First-principles data

| Crystal | Space group | System | Method | Remark | Result | experimental value |
|---|---|---|---|---|---|---|
| Zr2AgAuHg4 | Amm2, #38 | - | hybrid DFT (HSE06) | - | V/N 20.3 Å3/atom | - |
| yttrium bismuthide | Pm-3m, #221 | - | DFT (r2SCAN) | - | E_f -0.75 eV atom⁻¹ | YBi (NaCl type, Fm-3m): formation enthalpy -44 kcal/mol |
| MnBi2O6 | P-31m, #162 | - | HSEsol | not the ground state | calculated band-gap energy 0.00 eV | - |
| Ni3Mo2Al | P4/mmm, #123 | - | hybrid DFT (HSE06) | - | E_f -0.11 eV atom⁻¹ | - |
| Ga2BN3 | Imm2, #44 | 5 GPa | GAM | - | electron effective mass m* 0.28 mₑ | - |
| Ti4CoAg3 | P4/mmm, #123 | - | HSE12 | - | magnetization M 0.58 μB per atom | - |
| WMo2S2Se2Te2 | P3m1 | - | rVV10 | - | E_f -0.49 eV atom⁻¹ | - |
| V5B6 | Cmmm | - | DFT (r2SCAN) | - | V/N 8.7 Å3/atom | - |
| C2Br6Zn | P21/c, #14 | 2 GPa | DFT (r2SCAN) | - | calculated band-gap energy 2.50 eV | - |
| KBa2O6I | R-3, #148 | +0.8% uniaxial deformation along [11-20] | vdW-DF-cx | - | electron effective mass m* 0.57 mₑ | - |
| NbWMn2 | Fm-3m, #225 | - | HISS | - | electronic density of states near the Fermi level (within about 0.2 eV) 0.339 states/eV per atom; mean Fermi speed 5.767 10⁵ m/s | - |
| BaCdPt | P4/nmm, #129 | - | SOGGA | - | E_f -0.49 eV atom⁻¹ | - |
| Ag3AlS4 | Pc, #7 | - | DFT (LDA) | doubtful: it includes the strain energy of another functional's geometry | relative energy E_rel (reference: I-42m ordering) 3.546 meV per atom | - |
| Ti2ScN | R-3m | - | N12 | - | V/N 14.6 Å3/atom | - |
| In5AlAs4Sb2 | Pmm2, #25 | shear strain of +1.8% between the [010] and [100] directions | PBEsol+D3(BJ) | - | calculated band-gap energy 0.00 eV | - |
| CoCu2Pt2Pd4 | Imm2 | - | PET-OMat-S (machine-learned potential) | - | V/N 14.3 Å3/atom | - |
| NiPtO4 | P-3m1 | -1% uniaxial strain along [0001] | rVV10 | doubtful: the gap is so narrow that the bands may be inverted | electron effective mass m* 1.20 mₑ | - |
| TePCl | P3m1, #156 | - | DFT (LDA) | - | hole effective mass mh* harmonically averaged over directions 0.829 mₑ; Hill shear modulus 24.85 GPa; VRH-averaged elastic modulus E 61.88 GPa; stiffness matrix element C11 104.1 GPa; stiffness matrix element C12 25.00 GPa | - |
| V5Te2 | I4/mmm, #139 | - | PBEsol+DMFT | - | maximum long-time d-shell magnetic moment in the paramagnetic phase 0.313 μB; maximum instantaneous local moment of a d shell 1.951 μB; m*/m_band 1.321 | - |
| TeSe2 | P41212, #92 | - | DFT (r2SCAN) | - | calculated band-gap energy 0.75 eV | - |
| PbMgF4 | Cmcm, #63 | same cell size and shape as BaMgF4 | hybrid DFT (HSE06) | - | calculated smallest direct gap 6.667 eV | - |
| Ba3Sc2Bi4 | C2/m | +0.75% biaxial strain in the (100) plane | evGW0@r2SCAN | doubtful: the step to a band edge, which was taken from another method's bands, may not hold here | calculated band-gap energy 1.19 eV | - |
| PtCd2Ag2 | Cm, #8 | - | hybrid DFT (HSE06) | - | V/N 18.0 Å3/atom | - |
| Ag3PO4 | P-43m | - | HSE12s | - | calculated band-gap energy 1.70 eV | - |
| CdZn5SSe5 | P3m1, #156 | -2.4% uniaxial deformation along [11-20] | DFT (r2SCAN) | - | calculated smallest direct gap 1.690 eV | - |
| Au5Sn | R32 | - | DFT (PBEsol) | - | V/N 17.9 Å3/atom | volume 17.88 Å³/atom (diffraction) |
| ordered In0.5Sc0.5N | P-3m1, #164 | ordered P-3m1 structure with 25% unlike-atom pairs | N12 | - | E_f -0.65 eV atom⁻¹ | - |
| beta-silver gallium oxide | - | - | MN15-L | - | calculated smallest direct gap 0.772 eV | band gap 2.19 eV (powder) |
| C2H6Hg | P21/c | - | HSE06+D3 | doubtful | electron effective mass m* 1.01 mₑ | - |
| TaMo7 | P4/mmm | -0.8% uniaxial strain along [110] | DFT (r2SCAN) | - | strain energy Es 1.392 meV per atom; σ (uniaxial, tension positive) -3.326 GPa | - |
| TiCo7 | Fm-3m | - | DFT (LDA) | - | calculated band-gap energy 0.00 eV | - |
| HfMo2Se8 | P-3m1, #164 | - | SCAN | - | electron effective mass m* 0.70 mₑ | - |